Simulation summary

Formula; Space group; Method; Remark; Result; observed
Fe1 Mo2 O8 Rb1; P-3m1; PBE+U; in its own antiferromagnetic order; net spin moment 0.00 Bohr magnetons per atom; -
Ba1 Mn2 P2; I4/mmm; vdW-DF-cx; -; atomic volume 17.9 A^3/atom; volume = 21.29 Å³/atom (diffraction)